Formula & Space group & Functional & Remark & E$_{f}$ [eV/atom] & experiment \\
\hline
monoclinic HgLi$_{2}$SiSe$_{3}$Te & Cm & DFT-PBEsol & - & -0.63 & - \\
tetragonal Ir$_{2}$NbTiY & I$\bar{4}$m2 & TM & - & -0.59 & - \\
trigonal RhIrBaO$_{6}$ & P$\bar{3}$1c & DFT-r2SCAN & - & -1.40 & - \\
orthorhombic VIr$_{2}$HfO$_{8}$ & C222 & DFT-PBEsol & - & -1.77 & - \\
monoclinic Pb$_{2}$Hg$_{3}$S$_{2}$Te$_{3}$ & Cm & DFT-PBEsol & - & -0.17 & - \\
tetragonal rubidium oxide & I4$_{1}$/amd & DFT-HSE06 & doubtful: it includes the strain energy of another functional's geometry & -0.69 & Rb2O (Fm-3m): formation enthalpy = -78.9 kcal/mol (marked doubtful in source) \\
orthorhombic CdK$_{2}$SiTe$_{4}$ & Fmm2 & AM05 & doubtful: it includes the strain energy of another functional's geometry & -0.55 & - \\
rhombohedral CuCo$_{3}$NbTa & R3m & MACE-MPA-0 (machine-learned potential) & - & -0.11 & - \\
orthorhombic Mg$_{3}$CdS$_{3}$Se & Amm2 & LAK & - & -1.44 & - \\
orthorhombic Be$_{3}$CdS$_{3}$Se & Pmm2 & DFT-r2SCAN & - & -0.99 & - \\
rhombohedral Ga$_{4}$CdP$_{4}$S & R3m & BEEF-vdW & doubtful: it includes the strain energy of another functional's geometry & -0.46 & - \\
monoclinic Sn$_{2}$ZrHfO$_{8}$ & Pm & SevenNet-l3i5 (machine-learned potential) & - & -2.44 & - \\
Sr2CN2Cl2 & P-3m1 & DFT-HSE06 & - & -1.61 & - \\
NiPd3Au3Al & C2/c & DFT-PBEsol & - & -0.30 & - \\
orthorhombic FeZr$_{2}$Hf$_{4}$As$_{2}$ & Amm2 & SevenNet-0 (machine-learned potential) & - & -0.64 & - \\
trigonal Cd$_{3}$Au$_{4}$Sc$_{2}$ & P$\bar{3}$m1 & SOGGA & - & -0.50 & - \\
Co6In5Al & Cmmm & r2SCAN+rVV10 & doubtful: it includes the strain energy of another functional's geometry & 0.09 & - \\
AuVO3 & R-3 & DFT-PBEsol & - & -1.44 & - \\
ordered TiW0.5Mo0.5S4 & #44 & rev-vdW-DF2 & - & -1.15 & - \\
trigonal Nb$_{2}$Ta$_{4}$C$_{3}$ & P3m1 & DFT-HSE06 & - & -0.75 & - \\
PtNi3 & I4/mmm & DFT-r2SCAN & - & -0.09 & - \\
BiCrO3 & R3c & DFT-PBEsol & not the ground state & -1.64 & - \\
rhombohedral HfFeF$_{6}$ & R$\bar{3}$ & DFT-r2SCAN & doubtful: it includes the strain energy of another functional's geometry & -3.34 & - \\
tetragonal In$_{2}$Au$_{2}$Sr & P4/nmm & MS1 & - & -0.63 & - \\
MgSn2P2 & R-3m & PET-MAD-S 1.6 (machine-learned potential) & - & -0.27 & - \\
hexagonal cobalt carbodiimide & P6$_{3}$/mmc & DFT-HSE06 & - & 0.28 & - \\
rhombohedral Sn$_{2}$Ni$_{4}$MgSr & R$\bar{3}$m & WC & doubtful: it includes the strain energy of another functional's geometry & -0.17 & - \\
tetragonal AlPt$_{4}$ & I4/m & DFT-HSE06 & doubtful: it includes the strain energy of another functional's geometry & -0.57 & - \\
orthorhombic Zn$_{2}$Pt$_{3}$Mg$_{3}$ & Immm & LAK & doubtful: it includes the strain energy of another functional's geometry & -0.72 & - \\
tetragonal Sn$_{2}$NbTiAs$_{2}$ & P4mm & revTPSS & doubtful: it includes the strain energy of another functional's geometry & -0.30 & - \\
Mg3AsCl3 & Pm & PET-OMAD-S (machine-learned potential) & - & -1.30 & - \\
hexagonal GaIr & P6$_{3}$/mmc & TM & - & -0.12 & GaIr (Pm-3m): formation enthalpy = -86.6 kJ/mol (give or take 0.019, by direct synthesis calorimetry) \\